Simulation summary

At the DFT-PBEsol level, trigonal ZrSi4C5 in P3m1, #156 (remark: without LO-TO splitting) shows a highest phonon wavenumber at q = 0 (without LO–TO splitting) of 882 cm⁻¹.
According to r2SCAN+rVV10, trigonal VWSe2Te2 in P3m1, #156 (on the lattice of TaWSe2Te2) has a lowest optical phonon frequency at Γ (imaginary shown as negative) of 19.53 cm⁻¹.
At the DFT (LDA) level, La4As3Sb in Cmmm shows a volume per atom of 29.1 A^3/atom.
At the DFT-PBEsol level, orthorhombic NbV2CN2 in Amm2, #38 shows a near-Fermi-level density of states (DOS, window half-width ≈ 0.2 eV) of 0.578 states/eV per atom, a Hill-averaged shear modulus GH of 211.3 GPa, a Young's modulus (Voigt–Reuss–Hill average) of 520.9 GPa, a directionally averaged bare plasma frequency of 3.259 eV, a bulk resistivity × MFP, directional mean of 12.88 10⁻¹⁶ Ω m² and an isotropic Poisson ratio (VRH) of 0.233.
According to PET-MAD-S 1.6 (machine-learned potential), rhombohedral KNa2Sb in R3m, #160 has a formation enthalpy of -0.52 eV/atom.
At the DFT-HSE06 level, rhombohedral Ta4Cr in R-3m, #166 (remark: without LO-TO splitting) shows a highest phonon wavenumber at q = 0 (without LO–TO splitting) of 258 cm⁻¹.
At the DFT-HSE06 level, tetragonal Cd2YSnN in P4/mmm, #123 (remark: doubtful: it includes the strain energy of another functional's geometry) shows a formation enthalpy of -0.28 eV/atom.
According to N12, rhombohedral Mg4OTe3 in R3m, #160 (remark: doubtful: it includes the strain energy of another functional's geometry) has a formation enthalpy of -0.80 eV/atom.
At the DFT-r2SCAN level, BaSrScNbO6 in Cm (+0.5% biaxial strain in the (001) plane) shows a strain energy per atom of 0.648 meV atom⁻¹ and a ⟨σ∥⟩ (tension positive) of 1.528 GPa.
At the DFT-r2SCAN level, tetragonal AuIn3As2Te2 in P-4m2, #115 (+2.25% shear strain between [110] and [001]) (remark: without LO-TO splitting) shows a highest phonon wavenumber at q = 0 (without LO–TO splitting) of 207 cm⁻¹.
At the MACE-MPA-0 (machine-learned potential) level, monoclinic Ba4SiGeS4Se4 in Pm, #6 (+1.5% uniaxial strain along [010]) shows a strain energy per atom of 0.897 meV atom⁻¹ and a longitudinal stress in uniaxial tension (+) or compression (−) of 0.621 GPa.
According to PBEsol+D3, tetragonal Li2Mg2SbAs in P4mm, #99 has a formation enthalpy of -0.59 eV/atom.
According to optB86b-vdW, monoclinic ordered Zn0.5Hg0.5Se in Cm, #8 has a formation enthalpy of -0.39 eV/atom.
At the DFT-r2SCAN level, monoclinic Mg2ZnS3 in Cc, #9 shows a volume per atom of 21.6 A^3/atom.
At the GAM level, hexagonal Mg2ZnBN3 in P63/mmc, #194 shows a directional harmonic mean hole mass ⟨1/mh*⟩⁻¹ of 0.475 m₀, a Hill-averaged shear modulus GH of 48.90 GPa, a Young's modulus (Voigt–Reuss–Hill average) of 126.6 GPa, a c11 of 176.7 GPa and a c12 of 75.45 GPa.
At the HSE12 level, orthorhombic MoAl in Cmcm, #63 shows a calculated E_gap of 0.00 eV.
At the optB88-vdW level, rock salt NbC in Fm-3m, #225 (+0.75% uniaxial strain along [111]) shows a volume per atom of 11.5 A^3/atom. When unstrained NbC (Fm-3m) is measured, the volume is 11.16 Å³/atom (diffraction).
According to DFT-r2SCAN, trigonal Ga3AlP2Sb2 in P3m1, #156 (+2% uniaxial strain along [11-20], other dimensions held) has a ⟨dNN⟩ of 2.457 angstrom, a smallest first-neighbour distance of antimony of 2.585 angstrom and a maximum first-shell bond length around antimony of 2.662 angstrom.
According to DFT-r2SCAN, tetragonal SrCd2Sn2 in I4/mmm, #139 has a formation enthalpy of -0.37 eV/atom.
At the DFT-HSE06 level, triclinic KScTeSe in P1, #1 shows a polycrystalline P-wave velocity of 4.029 km/s, a transverse elastic wave velocity in the polycrystal of 2.356 km/s and a Debye characteristic temperature from elastic data of 252.0 K.
At the DFT-r2SCAN level, LiAuH2 in R-3m (-1% uniaxial strain along [11-20]) shows a volume per atom of 10.6 A^3/atom.
According to r2SCAN+D3(BJ), YOI in R-3m has a formation enthalpy of -3.09 eV/atom.
According to MACE-MPA-0 (machine-learned potential), tetragonal V2Ni2GeSi in P4mm, #99 has a bulk modulus B0 of 178 GPa.
At the DFT-PBEsol level, orthorhombic PbSi3CGe3 in Pmm2, #25 shows a volume per atom of 20.2 A^3/atom.